{"compound": "scheelite-type LuVO4", "system": "strontium-for-lutetium substitution (Sr_Lu), 1-in-4 replacement", "method": "r2SCAN+rVV10", "calculated largest gap near EF [eV]": 2.877, "calculated electronic gap between occupied and empty levels [eV]": 0.000, "expt.": "undoped LuVO4 (I41/amd): band gap 3.76 eV (optical absorption)"}
{"compound": "B2 Ba4 N4 O1", "space_group": "Cmce", "method": "r2SCAN+rVV10", "calculated largest gap near EF [eV]": 3.186, "calculated electronic gap between occupied and empty levels [eV]": 3.186}
{"compound": "La2 Mg1 O6 Si1", "space_group": "R-3", "method": "HSE06 hybrid DFT", "calculated largest gap near EF [eV]": 5.560, "calculated electronic gap between occupied and empty levels [eV]": 5.560}
{"compound": "Hf1 Pt1 S4", "space_group": "P-3m1", "system": "neutral sulfur antisite on the platinum site (S_Pt), 24-site supercell", "method": "B1WC", "remark": "doubtful", "calculated largest gap near EF [eV]": 0.712, "calculated electronic gap between occupied and empty levels [eV]": 0.712}
{"compound": "La1 O6 Os1 Ra2", "space_group": "Fm-3m", "system": "neutral interstitial copper atom (Cu_i), 30-site supercell", "method": "r2SCAN meta-GGA", "remark": "not the ground state", "calculated largest gap near EF [eV]": 0.760, "calculated electronic gap between occupied and empty levels [eV]": 0.000}
{"compound": "InGaAl2N4", "space_group": "C2/m", "method": "HSE06 hybrid DFT", "calculated largest gap near EF [eV]": 3.380, "calculated electronic gap between occupied and empty levels [eV]": 3.380}
{"compound": "Rb2PdSSe", "space_group": "Cmc21", "system": "neutral Rb vacancy (9-fold site), 30-atom cell", "method": "HSE06 hybrid DFT", "calculated largest gap near EF [eV]": 1.773, "calculated electronic gap between occupied and empty levels [eV]": 0.000, "max. atomic spin moment ms [μB]": 0.170}
{"compound": "F5 Ni1 Rb2", "space_group": "P4/mmm", "system": "barium-for-rubidium substitution (Ba_Rb), 1-in-8 replacement", "method": "HSE06 hybrid DFT", "calculated largest gap near EF [eV]": 2.197, "calculated electronic gap between occupied and empty levels [eV]": 0.000, "M_tot per cell [μB]": 5, "max. atomic spin moment ms [μB]": 1.199}